tetragonal ordered In0.5Ga0.5Te (I4cm) | vdW-DF-cx | D(E) averaged from about 0.2 eV below to about 0.2 eV above EF: 0.086 states/eV per atom
tetragonal ordered Zn0.8Hg0.2S (I-4m2) | DFT (PBE) | directional harmonic mean hole mass ⟨1/mh*⟩⁻¹: 0.336 m_0
rhombohedral ZnAlPS (R3m), fixed ZnGaPS cell | r2SCAN meta-GGA | theoretical smallest direct gap: 2.626 eV
RuCoSi4 (P4/mmm), at 8 GPa | DFT (PBE) | D(E) averaged from about 0.2 eV below to about 0.2 eV above EF: 0.394 states/eV per atom
cubic GeTe (Fm-3m) | DFT (PBE) | mean atomic volume: 27 Å^3/atom [measured: volume = 27.16 Å³/atom (diffraction)]
rhombohedral ordered In0.5Ga0.5As0.5Sb0.5 (R3m), fixed InGaPSb cell | r2SCAN meta-GGA | D(E) averaged from about 0.2 eV below to about 0.2 eV above EF: 0.077 states/eV per atom
tetragonal erbium tantalum oxide (ErTaO4) (I-4m2) | DFT (PBE) (remark: doubtful) | D(E) averaged from about 0.2 eV below to about 0.2 eV above EF: 0.915 states/eV per atom
trigonal Ga3PAsSb (P3m1) | DFT (PBEsol) | mean atomic volume: 24 Å^3/atom
cubic vanadium cobalt germanide (VCo2Ge) (Fm-3m), fixed VCo2Si cell | DFT (PBE) | average nearest-neighbor distance ⟨dNN⟩: 2.461 Å | mean Ge-site bond distance (CN = 8): 2.461 Å
trigonal platinum antimonide (PtSb2) (P31m), fixed PtBi2 cell | r2SCAN meta-GGA | theoretical Eg: 0.0 eV [measured: unstrained PtSb2 (pyrite, Pa-3): band gap = 0.1 eV (indirect, optical absorption)]
Nb2S3Se (P3m1), P3m1 order with 20% unlike pairs | PBE+D3(BJ) | mean atomic volume: 19 Å^3/atom
w-BN, -2.4% [1-100] uniaxial strain | revPBE | directional harmonic mean hole mass ⟨1/mh*⟩⁻¹: 0.688 m_0 | strain-induced change in total energy: 10.13 meV/atom | uniaxial stress σ (positive in tension): -22.68 GPa
GeSn7 (P-43m) | DFT (PBE) | density: 5.330 g/cc | average nearest-neighbor distance ⟨dNN⟩: 2.791 Å | unit-cell parameter a: 6.554 Å | mean Sn-site bond distance (CN = 4): 2.853 Å
Nb3Co3Ge2Si (P-6) | MACE-MPA-0 (machine-learned potential) | Voigt–Reuss–Hill shear modulus: 78.09 GPa | Hill Young's modulus EH: 207.2 GPa | stiffness matrix element C11: 257.8 GPa | stiffness matrix element C12: 141.6 GPa | stiffness matrix element C13: 178.5 GPa | stiffness matrix element C33: 301.5 GPa
V2O5 (Cmcm) | HSE06 hybrid DFT | theoretical Eg: 3.5 eV [measured: V2O5 (Pmmn): band gap = 2.24 eV (single crystal)]
monoclinic ordered PtGe0.375Si0.625 (Cm) | DFT (PBEsol) | density: 12.94 g/cc | average nearest-neighbor distance ⟨dNN⟩: 2.433 Å | unit-cell parameter a: 11.99 Å | length of lattice vector b: 7.281 Å | unit-cell edge length c: 5.641 Å | cell angle beta (conventional cell): 90.05 °